compound  space group  case  theory  remark  result  expt.
Mn3NiN (manganese nickel nitride)  P-4m2, no. 115  -  HSE06  -  volume 13 Å^3/atom  Mn3NiN (Pm-3m): volume = 11.74 Å³/atom (diffraction)
rock-salt InAs  Fm-3m  -4.5% uniaxial strain along [110], other dimensions held  r2SCAN  doubtful  strain energy E_s 20.30 meV per atom  -